DFT results

Within r2SCAN meta-GGA, the (041) surface of MgCoSi2 [Cmcm] (no spin) is found to have a γ<sub>surf</sub> of 1.45 J m⁻².

The (221) surface of cubic Sc<sub>3</sub>GaO [Pm-3m, No. 221] was studied in r2SCAN+rVV10 (remark: perhaps lowered by a distortion), where its γ<sub>surf</sub> equals 1.64 J m⁻².

orthorhombic UIrSi [Pnma, No. 62] was studied in r2SCAN+rVV10, where its density equals 13.99 g/cc, its decomposition energy ΔE<sub>d</sub> (compound minus competing phases) equals 7 meV per atom, its E<sub>coh</sub> equals 6.95 eV/atom and its electronic density of states at the Fermi level N(E<sub>F</sub>) equals 0.44 per eV per atom.

orthorhombic Ba<sub>7</sub>SrCa<sub>8</sub>La<sub>8</sub>Bi<sub>8</sub>O<sub>48</sub> [F222, No. 22] was studied in r2SCANh, where its atomic volume equals 15.3 Å^3/atom.

orthorhombic cesium strontium bromide [Pnma, No. 62] was studied in r2SCAN+rVV10, where its ΔE<sub>f</sub> equals -2.28 eV/atom.

Ba6Ag5 [Immm] was studied in r2SCAN meta-GGA, where its shear elastic modulus equals 10 GPa and its Young's modulus E equals 26 GPa.

rhombohedral Ti<sub>5</sub>C<sub>3</sub>As<sub>2</sub> [R-3m, No. 166] was studied in r2SCAN meta-GGA, where its elongation of the equilibrium morphology equals 1.22, its equilibrium morphology flatness equals 1, its fraction of the Wulff shape covered by the predominant {hkl} family equals 52.7 %, its weighted surface energy of the Wulff shape equals 1.61 J m⁻², its E<sub>f</sub> of a 5 nm nanoparticle equals -0.841 eV/atom and its sphericity Ψ of the equilibrium particle shape equals 0.90.

orthorhombic LaLuTe<sub>6</sub> [Amm2, No. 38] was studied in r2SCAN+rVV10, where its theoretical band gap equals 0.00 eV.

Within r2SCAN+rVV10, the (001) surface of monoclinic zirconium trisulfide [P2<sub>1</sub>/m, No. 11] is found to have an EA (semi-local DFT) of 4.85 eV and an ionization energy (IE) calculated with a semilocal XC functional of 6.30 eV.

Within DD-RSH-CAM, as a correction to r2SCAN+rVV10, the (110) surface of tetragonal ZnBeSi<sub>2</sub>N<sub>4</sub> [I-4, No. 82] (remark: from the mean of two faces 0.9 eV apart) is found to have an electron affinity χ calculated with DD-RSH-CAM of 2.08 eV and an IP (DD-RSH-CAM, most stable surface) of 7.68 eV.

Within r2SCAN meta-GGA, tetragonal Zr<sub>2</sub>Cu<sub>2</sub>Ga<sub>3</sub> [I4/mmm, No. 139] is found to have a magnetization M of 0.00 μB per atom.

As measured, CuV2O6 (P-1) has an ordered moment of 0.7 μB (triclinic, for Cu, 0 K, powder neutron diffraction with NMR extrapolation). triclinic copper metavanadate [P-1, No. 2] was studied in r2SCAN+U (remark: the magnetic order is undecided), where its largest atomic magnetic moment equals 0.65 Bohr magnetons, its magnetization equals 0.00 T and its energy advantage of parallel spin alignment over the best alternative arrangement equals 0.0 meV per magnetic atom.

tetragonal FeRh<sub>4</sub>Ge<sub>2</sub> [I4/mmm, No. 139] was studied in r2SCAN meta-GGA (remark: the magnetic order is undecided), where its largest atomic magnetic moment equals 3.40 Bohr magnetons, its magnetization equals 0.50 T, its magnitude of the spin polarisation P at the Fermi energy equals 34 % and its energy advantage of parallel spin alignment over the best alternative arrangement equals 2 meV per magnetic atom.

orthorhombic SrTb<sub>2</sub>O<sub>4</sub> [Pnma, No. 62] was studied in r2SCAN meta-GGA, where its ΔE<sub>f</sub> equals -3.62 eV/atom.

The (211) surface of tetragonal ZrAuAl<sub>2</sub> [P4/mmm, No. 123] was studied in r2SCAN meta-GGA, where its γ<sub>surf</sub> equals 1.75 J m⁻².

orthorhombic LiTi<sub>7</sub>N<sub>8</sub> [Pmmm, No. 47] was studied in r2SCAN meta-GGA, where its theoretical band gap equals 0.00 eV.